When LiBiPb2O6 (space group R3) is calculated with GLLB-SC (remark: doubtful), the conduction-band effective mass is 3.97 mₑ.
We ran r²SCAN on Bi3SbS3Te3 (space group R3m) (+2% axial strain in the [1-100] direction) and found that its conduction-band effective mass is 0.56 mₑ.
When RbNaPb2F6 (space group P4/mmm) is calculated with revPBE+D3(BJ), the conduction-band effective mass is 0.43 mₑ.
We ran GGA-PBE on Ge2SiN4 (space group Pm) and found that its conduction-band effective mass is 0.35 mₑ.
We ran GGA-PBEsol on MgLaLuO4 (space group I4mm) and found that its conduction-band effective mass is 0.54 mₑ.
When Cu2InAlO4 (space group C2/m) ((001) biaxial strain, ε = +1%) is calculated with GGA-PBEsol, the conduction-band effective mass is 0.51 mₑ.
We ran r2SCAN+D3(BJ) on AuHO (space group Aem2) and found that its conduction-band effective mass is 0.72 mₑ.
We ran DFT-LDA on Cd4GeSiO8 (space group P3m1) and found that its conduction-band effective mass is 0.25 mₑ.
When a two-dimensional (2D) nanosheet of In5GaSe6 (both in-plane lattice constants changed by +1.5%) is calculated with PBE+D3(BJ), the conduction-band effective mass is 0.18 mₑ.
We ran GGA-PBEsol on orthorhombic barium indium oxide (+2% axial strain in the [100] direction) and found that its conduction-band effective mass is 0.24 mₑ.
We ran GGA-PBE on WMo3S6Se2 (space group Cm) (+4.5% biaxial strain in the (100) plane, other dimensions held) (remark: doubtful: the gap is so narrow that the bands may be inverted) and found that its conduction-band effective mass is 0.58 mₑ.
We ran GGA-PBEsol on LaPbAlTiO6 (space group F-43m) (remark: doubtful) and found that its conduction-band effective mass is 1.10 mₑ.
We ran GGA-PBE on ScInAl2O6 (space group P-3m1) and found that its conduction-band effective mass is 0.46 mₑ.
When Ba3TiO5 (space group I4/mcm) ((110) biaxial strain, ε = +0.5%) is calculated with vdW-DF2 (remark: doubtful), the conduction-band effective mass is 1.50 mₑ.
We ran GGA-PBE on Cu2TaNbO6 (space group R3) and found that its conduction-band effective mass is 0.64 mₑ.
We ran GGA-PBE on rock-salt AgCl (space group Fm-3m) (at 4 GPa) and found that its conduction-band effective mass is 0.26 mₑ. Experimentally, AgCl (Fm-3m) at ambient pressure has an electron mass of 0.302 m_e.
When Li2SrTaNbO7 (space group Cmmm) is calculated with GGA-PBE, the conduction-band effective mass is 0.42 mₑ.
We ran PW91 on Au2BiAsO8 (space group C2) (+3% uniaxial strain along [100]) and found that its conduction-band effective mass is 1.47 mₑ.
When Ga4SeS3 (space group P3m1) ((0001) biaxial strain, ε = +0.5%) is calculated with PBEsol+D3 (remark: doubtful), the conduction-band effective mass is 0.51 mₑ.
We ran r²SCAN on Sr2HfTiO6 (space group I4/m) (remark: doubtful) and found that its conduction-band effective mass is 0.83 mₑ.
When PbGeO3 (space group R32) is calculated with r2SCAN+rVV10, the conduction-band effective mass is 0.42 mₑ.
When InGa3Al2N6 (space group Cm) is calculated with GGA-PBEsol, the conduction-band effective mass is 0.18 mₑ.
We ran GGA-PBE on BaSrMg4P4 (space group P-3m1) and found that its conduction-band effective mass is 0.51 mₑ.
We ran PW91 on Cd3ZnSe4 (space group P3m1) (+3% uniaxial strain along [11-20]) and found that its conduction-band effective mass is 0.07 mₑ.
When RbMg2AsSe (space group I-4m2) (using the RbCd2AsSe cell parameters) is calculated with r2SCAN+D3(BJ), the conduction-band effective mass is 0.17 mₑ.
When Ca3ZnF8 (space group Cmmm) is calculated with GGA-PBEsol, the conduction-band effective mass is 0.59 mₑ.
When paraelectric antimony sulphoiodide (+1.2% axial strain in the [010] direction) is calculated with rev-vdW-DF2, the conduction-band effective mass is 0.33 mₑ.
We ran DFT-LDA on monoclinic hafnium(IV) oxide ((010) biaxial strain, ε = -1%) and found that its conduction-band effective mass is 1.16 mₑ.
When CsTlCl3 (cesium thallium trichloride) (space group Fm-3m) is calculated with GGA-PBEsol, the conduction-band effective mass is 0.26 mₑ.
When Na8SeS3 (space group Pm-3m) is calculated with GGA-PBE, the conduction-band effective mass is 0.27 mₑ.
We ran GGA-PBE on Sn3CdO4 (space group C2/m) and found that its conduction-band effective mass is 0.50 mₑ.
We ran AM05 on MgBi2HfO6 (space group R3) (using the MgBi2TiO6 cell parameters) (remark: doubtful) and found that its conduction-band effective mass is 0.59 mₑ.